DFT (LDA) gives CdZnGa4O8 (space group F-43m) an E$_{form}$ of -2.08 eV/atom.

PET-MAD-S 1.6 (machine-learned potential) predicts that tetragonal Nb$_2$TaTiC$_4$ (space group No. 99) has an E$_{form}$ of -0.82 eV/atom.

Measurements on InN (P63mc) find a formation enthalpy of -4.6 kcal/mol (wurtzite, 298 K). PET-OMat-S (machine-learned potential) gives wurtzite InN (space group No. 186) an E$_{form}$ of 0.03 eV/atom.

In the lab, As2Se3 (P21/c) shows a formation enthalpy of -0.178 eV per atom (at 298 K, by fluorine combustion calorimetry). DFT-PBE predicts that As2Se3 (space group C2/m) (remark: doubtful: it includes the strain energy of another functional's geometry) has an E$_{form}$ of -0.10 eV/atom.